First-principles data

Rb4US5 (I4/m) by r2SCAN+rVV10 => calculated min. direct gap 1.11 eV, calculated electronic band gap E_g with SOC included 0.86 eV
LaCuO3 (Pbcm, orthorhombic) by r²SCAN => calculated min. direct gap 1.33 eV
C6H4F2 (P21/c, monoclinic) by r2SCAN+rVV10 => calculated min. direct gap 4.62 eV
Na2PbP2O7 (P-1, triclinic) by HSE06 => calculated min. direct gap 5.62 eV, calculated electronic band gap E_g with SOC included 5.30 eV, calculated lowest direct bandgap including spin-orbit interaction 5.30 eV
SrAt2·2H2O (C2/c, monoclinic) by HSE06 => calculated min. direct gap 3.09 eV, calculated electronic band gap E_g with SOC included 2.24 eV, calculated lowest direct bandgap including spin-orbit interaction 2.37 eV
C2H18F6N8O2Si (P-1, triclinic) by HSE06 => calculated min. direct gap 6.91 eV, calculated electronic band gap E_g with SOC included 6.83 eV
LaPtO3 (P21/m, monoclinic) by HSE06 => calculated min. direct gap 0.76 eV
Tl5GaCl6 (C2/m, monoclinic) by r2SCAN+rVV10 => calculated min. direct gap 2.28 eV, calculated electronic band gap E_g with SOC included 2.10 eV
K2Sb2(SO4)F6 (P21/c) by HSE06 => calculated min. direct gap 5.82 eV, calculated electronic band gap E_g with SOC included 5.77 eV, calculated lowest direct bandgap including spin-orbit interaction 5.77 eV
MgP2 (Pna21, orthorhombic) by GW (G0W0 from r2SCAN) => calculated min. direct gap 2.56 eV, quasiparticle renormalization factor Z at the VBM 0.75, CBM quasiparticle weight Z 0.78
BaAg4S3 (Cmcm, orthorhombic) by HSE06 => calculated min. direct gap 1.10 eV, calculated electronic band gap E_g with SOC included 1.09 eV
C11H17NO2 (P21, monoclinic) by HSE06 => calculated min. direct gap 5.36 eV, calculated electronic band gap E_g with SOC included 5.23 eV
K2MnPO3F4 (P21/c) by HSE06 => calculated min. direct gap 3.74 eV
Ag5IO6 (R-3c, rhombohedral) by HSE06 => calculated min. direct gap 1.18 eV, calculated electronic band gap E_g with SOC included 1.09 eV, calculated lowest direct bandgap including spin-orbit interaction 1.17 eV [expt.: band gap 1.4 eV (optical)]
IrSbBr6 (C2, monoclinic) by r2SCAN+rVV10 => calculated min. direct gap 1.64 eV, calculated electronic band gap E_g with SOC included 1.38 eV
Ca3BN3 (P4/mmm, tetragonal) by HSE06 => calculated min. direct gap 1.34 eV, calculated electronic band gap E_g with SOC included 1.32 eV
Sr2CuSi2O7 (P-421m, tetragonal) by HSE06 => calculated min. direct gap 3.96 eV
Ba3P6O6N8 (P-3) by GW (G0W0 from r2SCAN) => calculated min. direct gap 6.98 eV, quasiparticle renormalization factor Z at the VBM 0.80, CBM quasiparticle weight Z 0.85, calculated electronic band gap E_g with SOC included 6.98 eV, calculated lowest direct bandgap including spin-orbit interaction 6.98 eV
CaMg2N2 (P-3m1) by GW (G0W0 from r2SCAN) => calculated min. direct gap 3.77 eV, quasiparticle renormalization factor Z at the VBM 0.76, CBM quasiparticle weight Z 0.81 [expt.: band gap 3.25 eV (powder, optical reflectance)]
NaAc(CN2)2 (I422, tetragonal) by r²SCAN => calculated min. direct gap 4.13 eV, calculated electronic band gap E_g with SOC included 3.92 eV
TlAgSe (Pnma) by r²SCAN => calculated min. direct gap 0.92 eV, calculated electronic band gap E_g with SOC included 0.75 eV
NaBr·2H2O (P21/c, monoclinic) by HSE06 => calculated min. direct gap 5.74 eV, calculated electronic band gap E_g with SOC included 5.62 eV, calculated lowest direct bandgap including spin-orbit interaction 5.62 eV
BaDyFe4O7 (P1) by HSE06 (remark: 4f levels left out) => calculated min. direct gap 2.23 eV
RbCuRhCl6 (C2, monoclinic) by HSE06 => calculated min. direct gap 2.41 eV